First-principles data

With r²SCAN, we obtain for Na2Sn4O9 (#165) a rigidity modulus of 67 GPa and an E of 172 GPa.

With r²SCAN, we obtain for Ti8FeRh3 (#123) a bulk modulus K of 142 GPa.

Calculations on Bi12GeO20 (I23) with r²SCAN (remark: without LO-TO splitting) yield a highest optical phonon frequency at Γ of 709 cm⁻¹.

Calculations on the (102) surface of Ti2ZnAl (P4/mmm) with PBEsol yield a surface energy σ of 1.94 J/m^2.

With r²SCAN, we obtain for Ac3P2S (#71) a magnetic moment of 0.00 μB per atom.

With the study of a defect in HSE06 (with r2SCAN's lattice and size correction), we obtain for W_Ta in monoclinic lanthanum orthotantalate a donor level below the CBM (HSE06) of 1.32 eV, an EA − E_VBM of the defect (HSE06) of 4.13 eV and a HSE06 depth of the defect's deepest level from the nearer band edge of 1.32 eV.

With r²SCAN, we obtain for NaCaSiO3(OH) (P21) a calculated energy gap of 5.24 eV.

With r²SCAN, we obtain for the (312) surface of NaLa20Ag3S32 (I-4) a surface energy σ of 0.66 J/m^2.

With r²SCAN, we obtain for Sc16InGe7Se32 (#215) a calculated energy gap of 0.00 eV.

With HSE06, we obtain for CaLaMnNbO6 (#7) a calculated min. direct gap of 3.30 eV.

Calculations on orthorhombic Cu3AsS4 with r²SCAN yield a density ρ of 4.52 g/cm^3, an energy above the convex hull of competing phases of 24 meV atom⁻¹ and a cohesive energy per atom of 3.58 eV per atom. Experimentally, Cu3AsS4 (Pmn21) has a density of 4.4 g/cm³ (enargite, mineral, specific gravity).

Calculations on Y3CuGe3 (#12) with r²SCAN yield a magnetic moment of 0.00 μB per atom.

Calculations on a (0001)-oriented surface of WCo3 (#187) with r²SCAN (remark: on the first side of (0001), next to Co) yield a r2SCAN activation energy for dissociation of adsorbed H2O of 0.75 eV, a ΔE‡_diss from H2O(g) (r²SCAN) of 0.26 eV, a dissociative chemisorption energy of H2O with fragments on neighbouring sites at the r²SCAN level of -1.54 eV and a r2SCAN TS energy for H2O dissociation relative to the gas-phase molecule and clean surface of 0.256 eV.

Calculations on TaPd3Pt4 (I4/mmm) with r²SCAN yield a magnetic moment of 0.00 μB per atom.

With r²SCAN, we obtain for CaAu2Sn3 (C2/m) a magnetic moment of 0.00 μB per atom.

With HSE06, we obtain for Ag2ZnSnTe4 (I-4) a calculated min. direct gap of 0.88 eV.

Calculations on YSc2N3 (#12) with r²SCAN yield a mean atomic volume of 12.5 A^3/atom.

With r2SCAN+rVV10, we obtain for a (001)-oriented surface of Pb3Tb14Se24 (#5) (remark: 4f levels left out) an electron affinity χ from a semilocal functional of 3.42 eV and an ionization potential (semilocal DFT) of 5.54 eV.

Calculations on a (010)-oriented surface of γ-calcium orthosilicate (against: SiC) with r²SCAN (remark: about 0.4 eV more on a face of like energy) yield an ionization potential (semilocal DFT) of 5.19 eV and an electron affinity χ from a semilocal functional of 0.39 eV.

With DD-r2SCANH with spin-orbit coupling, we obtain for copper zinc silicon selenide (Cu2ZnSiSe4) (#121) a calculated energy gap of 1.52 eV. Experiment gives Cu2ZnSiSe4 (wurtz-stannite, Pmn21) a band gap of 2.2 eV (indirect, E parallel to c, extrapolated to 0 K).

With r²SCAN, we obtain for LaCuO3 (#167) a maximum atomic magnetic moment μ_max of 0.71 μ_B, a magnetisation μ0M of 0.00 T and an energy of the lowest non-ferromagnetic order relative to the ferromagnetic state of -90 meV per magnetic atom.

With r2SCAN+D4, we obtain for YSe3 (Cmcm) a magnetic moment of 0.00 μB per atom.

Calculations on Mg_i in Sr2Fe2OSe2F2 (#139) with r²SCAN yield a change in total magnetic moment of the cell on adding one Mg atom of 0.00 μ_B.

With RPA on RPBE's orbitals, for r2SCAN+rVV10's lowest face, we obtain for Ca3TlN (Pm-3m) a RPA surface energy of 0.74 J/m^2.

With r²SCAN, we obtain for ScHf3O (#221) a rigidity modulus of 70 GPa and an E of 177 GPa.

With r²SCAN, we obtain for Nb3Ir5 (#38) a density ρ of 16.75 g/cm^3, an energy above the convex hull of competing phases of 54 meV atom⁻¹, a cohesive energy per atom of 7.45 eV per atom and a density of states at the Fermi level of 0.60 per eV per atom.

Calculations on TiTe5 (#63) with r2SCAN+rVV10 yield an exfoliation energy per unit area of 17.5 meV/Å².

Calculations on Zn2(BO3)(OH) (#4) with DD-RSH-CAM yield a calculated fundamental gap at the DD-RSH-CAM level of 7.60 eV. As measured, Zn2(BO3)(OH) (P21) has a band gap of 5.33 eV (powder, 295 K, diffuse reflectance).

With r²SCAN, we obtain for the (130) surface of LiNb2O5 (Cmcm) a workfunction of 3.15 eV.

Calculations on a (101)-oriented surface of Hf2Al3 (#43) with r²SCAN (remark: on the HfAl side of (101), next to Hf) yield a r2SCAN activation energy for dissociation of adsorbed CH4 of 0.52 eV, a ΔE‡_diss from CH4(g) (r²SCAN) of 0.23 eV, a dissociative chemisorption energy of CH4 with fragments on neighbouring sites at the r²SCAN level of -1.61 eV and a r2SCAN TS energy for CH4 dissociation relative to the gas-phase molecule and clean surface of 0.23 eV.

Calculations on Sc9Ge3N5 (#189) with r²SCAN yield a calculated energy gap of 0.00 eV.

With HSE06, we obtain for Sr4MoO6 (#167) a calculated min. direct gap of 1.81 eV.